Within HSEsol, RbScO₂ (space group P6₃/mmc) (-1.5% (0001) biaxial strain) is found to have a calculated band-gap energy of 5.0 eV.

Within PET-OMat-S (machine-learned potential), GaInSb₂ (space group P3m1) is found to have a ΔEf of -0.1 eV per atom.

Within GGA-PBEsol, B1 LuTe is found to have a ΔEf of -1.1 eV per atom.

Within GFN1-xTB (tight binding), TiO₂ (space group P3₂21) (-2.4% (112̄0) biaxial strain) is found to have an atomic volume of 16 Å³/atom. In experiments on unstrained TiO2 (P42/mnm), the volume is 10.41 Å³/atom (diffraction).

TiSiC₂ (space group R3m) was studied in LDA (remark: doubtful), where its electron effective mass equals 0.74 m_0.

Within HSE06@PBE, W2Mo2S3Se5 (space group P3m1) (at 2 GPa) is found to have a calculated band-gap energy of 0.9 eV.

Within SCAN, Mn₂Ni₄ZnGe (space group C2/m) (+2.4% axial strain in the [001] direction) is found to have a DOS within ~0.2 eV of EF of 0.390 states/eV per atom, a degree of spin polarisation around EF of -0.35 % and a maximum local spin moment of 3.639 μ_B.

Within CHGNet 0.3.0 (machine-learned potential), GaAl₂N₃ (space group Cmc2₁) (under +1.5% shear between [010] and [100]) is found to have an E(ε) − E(0) of 0.490 meV per atom and a σ_shear of 0.975 GPa.

Within BLYP, half-Heusler YNiBi (space group F-43m) is found to have a lowest optical-branch frequency at the BZ center (negative for an imaginary mode) of 135.6 cm^-1.

Al₄Te₂SeS (space group P3m1) was studied in PBE+D3, where its electron effective mass equals 0.59 m_0.

PbSnO3 (space group P4mm) was studied in vdW-DF, where its atomic volume equals 15 Å³/atom. When PbSnO3 (Fd-3m) is measured, the volume is 15.39 Å³/atom (diffraction).

IrCoAl₂ (space group P4/mmm) was studied in CHGNet 0.3.0 (machine-learned potential), where its atomic volume equals 13 Å³/atom.

AlN (space group F-43m) was studied in LDA (remark: without LO-TO splitting), where its highest Γ-point phonon frequency equals 668 cm^-1. Experimentally, AlN (F-43m) has a highest zone-centre phonon of 646 cm⁻¹ (film, infrared spectroscopic ellipsometry).

Within GGA-PBE, SnSiO₄ (space group Pmmm) (at a pressure of 10 GPa) is found to have a cell length a of 2.950 angstrom, a b lattice parameter of 6.319 angstrom, a lattice parameter c of 6.428 angstrom, a density of 5.842 g/cm^3, an average nearest-neighbor distance of 1.867 angstrom and a shortest bond length from Sn to its first coordination sphere of 1.934 angstrom.

Within PBEsol0, Ga₃PAsSb (space group Imm2) is found to have a calculated Eg (direct) of 1.736 eV.

Within GGA-PBE, PbGe₃Si₂N₈ (space group Pm) (-3.6% axial strain in the [010] direction) is found to have a tension-positive uniaxial stress of -13.25 GPa.

Within SevenNet-l3i5 (machine-learned potential), Na₂KSe₃ (space group Amm2) is found to have a compression modulus of 21 GPa.

Within GGA-PBE, WMoCo₂ (space group Cmmm) (in the unit cell of TaMoCo₂) is found to have a DOS within ~0.2 eV of EF of 0.714 states/eV per atom, a Fermi velocity averaged over the Fermi surface of 4.220 10⁵ m/s and a maximum local spin moment of 0.000 μ_B.

SiGeO₄ (space group I4₁md) was studied in GGA-PBEsol, where its calculated Eg (direct) equals 3.006 eV.

Within GGA-PBE, MgCd₃S₃Se (space group Pm) (in the unit cell of MgZn₃S₃Se) is found to have an electron effective mass of 0.18 m_0.

In₃Ga₂P₅ (space group I4̄m2) (-2.4% axial strain in the [100] direction) was studied in HSE03, where its calculated band-gap energy equals 1.3 eV.

Within GGA-PBEsol, Au₂PbP₂ (space group Cmcm) is found to have a DOS within ~0.2 eV of EF of 0.320 states/eV per atom.

Within SevenNet-0 (machine-learned potential), wurtzite ZnSe (space group P6₃mc) is found to have an atomic volume of 24 Å³/atom. In the lab, it shows a volume of 22.39 Å³/atom (diffraction).

HgZnS2 (space group P3m1) was studied in GGA-PBEsol, where its calculated Eg (direct) equals 0.265 eV.

Within HSE06+D3(BJ), SiSSe (space group P3m1) is found to have a calculated Eg (direct) of 2.228 eV.

Within SCAN, SnSe2 (space group I4/m) (remark: doubtful: it includes the strain energy of another functional's geometry) is found to have a ΔEf of -0.2 eV per atom. Measurements on SnSe2 (P-3m1) find a formation enthalpy of -124.7 kJ/mol (298 K).

Within GGA-PBE, Sr₂HfPbO₆ (space group P4/mmm) is found to have a ΔEf of -2.5 eV per atom.

Within SCAN, Pt₂Ni₂GeSi₃ (space group Pm) (+1.6% (001) biaxial strain) is found to have a calculated band-gap energy of 0.0 eV.

Pd₃Ag₃Sn₂ (space group Pmm2) (+3% (001) biaxial strain) was studied in MACE-MPA-0 (machine-learned potential), where its E(ε) − E(0) equals 10.02 meV per atom and its ⟨σ∥⟩ (tension positive) equals 2.835 GPa.

Within GGA-PBE, Zn₂SeTe (space group P4̄m2) (remark: doubtful: it includes the strain energy of another functional's geometry) is found to have a ΔEf of -0.6 eV per atom.

TaW₂ (space group Fmmm) (-2% axial strain in the [100] direction) was studied in GGA-PBEsol, where its cell length a equals 3.121 angstrom, its b lattice parameter equals 4.565 angstrom, its lattice parameter c equals 13.58 angstrom, its density equals 18.84 g/cm^3, its average nearest-neighbor distance equals 2.720 angstrom and its shortest bond length from Ta to its first coordination sphere equals 2.765 angstrom.

RuNi (space group R3̄m) (+1.6% (0001) biaxial strain) was studied in SCAN, where its calculated band-gap energy equals 0.0 eV.